First-principles data

Formula & Symmetry & Case & expt. & Functional & Remark & Highest zone-center phonon [cm⁻¹] \\
\hline
α-GeTe & - & -2.4% biaxial strain in the (10-10) plane, other dimensions held & unstrained GeTe (rhombohedral, R3m): highest zone-centre phonon 140 cm⁻¹ (A1 mode, Raman) & PET-OMAD-S (machine-learned potential) & without LO-TO splitting & 77 \\
ScB7N8 & No. 8 & - & - & PET-OMAD-S+D3(BJ) (machine-learned potential) & without LO-TO splitting & 1490 \\
Al2PbCeO6 & No. 155 & - & - & SevenNet-l3i5 (machine-learned potential) & without LO-TO splitting & 702 \\
BiCs2SbTe4 & No. 12 & - & - & PET-MAD-S 1.6 (machine-learned potential) & without LO-TO splitting & 129 \\
CuPt-type In0.5Ga0.5P & - & -0.75% biaxial strain in the (0001) plane & unstrained In0.5Ga0.5P (alloy, F-43m): highest zone-centre phonon 372 cm⁻¹ (infrared transmission) & GFN1-xTB (tight binding) & without LO-TO splitting & 348 \\
Bi3La & No. 221 & - & - & DFT (PBE) & without LO-TO splitting & 93 \\
wurtzite InP & No. 186 & - & InP (zincblende, F-43m): highest zone-centre phonon 308.2 cm⁻¹ (4.2 K, quoted from earlier work) & DFT (PBE) & without LO-TO splitting & 314 \\
Nb4S3Se5 & P3m1 & - & - & GFN1-xTB (tight binding) & without LO-TO splitting & 328 \\
AgNCO & No. 160 & on the lattice of NaNCO & - & DFT (PBEsol) & without LO-TO splitting & 2193 \\
ordered Hg0.5Zn0.5S0.5Te0.5 & No. 25 & +1.6% biaxial strain in the (001) plane, other dimensions held & - & PET-OMat-S+D3(BJ) (machine-learned potential) & without LO-TO splitting & 225 \\
ordered Al0.25Ga0.75Sb0.75As0.25 & No. 8 & - & - & MACE-MPA-0 (machine-learned potential) & without LO-TO splitting & 317 \\
SrCaTi2O6 & I-42m & +3% shear strain between [100] and [001] & - & rigid-ion Morse (force field) & without LO-TO splitting & 880 \\
scheelite SrWO4 & I41/a & at 8 GPa & SrWO4 (I41/a) at ambient pressure: highest zone-centre phonon 921 cm⁻¹ (room-temperature Raman scattering) & PET-OMAD-S (machine-learned potential) & without LO-TO splitting & 928 \\
In3Al5P8 & Cm & - & - & GFN1-xTB (tight binding) & without LO-TO splitting & 405 \\
cubic PbF2 & - & - & highest zone-centre phonon 257 cm⁻¹ (300 K, Raman scattering) & DFT-LDA & without LO-TO splitting & 262 \\
Al2AsBi & No. 156 & - & - & DFT (PBE) & without LO-TO splitting & 338 \\
LuInN2 & P3m1 & on the lattice of ScInN2 & - & DFT-LDA & without LO-TO splitting & 606 \\
Sr2MoCrO6 & P4/mmm & - & - & PET-OMat-S (machine-learned potential) & not the ground state; without LO-TO splitting & 805 \\
SnZrSr2O6 & No. 87 & - & - & DFT-LDA & without LO-TO splitting & 803 \\
GaIn2AsSb2 & No. 156 & +1% uniaxial strain along [1-100] & - & DFT (PBE) & without LO-TO splitting & 200 \\
NbCsO3 & No. 160 & - & - & MACE-MPA-0 (machine-learned potential) & without LO-TO splitting & 646 \\
Co2PI & No. 166 & - & - & MACE-MPA-0 (machine-learned potential) & without LO-TO splitting & 255 \\
rock salt LaSe & No. 225 & - & - & PET-OMat-S (machine-learned potential) & without LO-TO splitting & 175 \\
Ni6MoSi6 & P6/mmm & - & - & GFN1-xTB (tight binding) & without LO-TO splitting & 394 \\
NaLaZr2O6 & I-42m & - & - & MACE-MPA-0 (machine-learned potential) & without LO-TO splitting & 754 \\
ordered NaTa0.5Nb0.5O3 & No. 148 & - & - & SevenNet-l3i5 (machine-learned potential) & without LO-TO splitting & 888 \\
Ca2ZrVO6 & P4/mmm & - & - & PET-OMat-S (machine-learned potential) & without LO-TO splitting & 826 \\
RbN2 & No. 139 & +0.75% biaxial strain in the (100) plane & - & PET-OMat-S (machine-learned potential) & without LO-TO splitting & 1939 \\
ordered Sr0.5Ba0.5HfO3 & No. 123 & +1.6% biaxial strain in the (110) plane & - & DFT (PBE) & without LO-TO splitting & 697 \\
Co2Ta & No. 227 & - & - & DFT (PBEsol) & without LO-TO splitting & 374 \\
ordered PbHf0.5Ti0.5O3 & No. 25 & - & - & DFT (PBEsol) & without LO-TO splitting & 725 \\
YCeLi2Se4 & No. 12 & - & - & MACE-MPA-0 (machine-learned potential) & without LO-TO splitting & 231 \\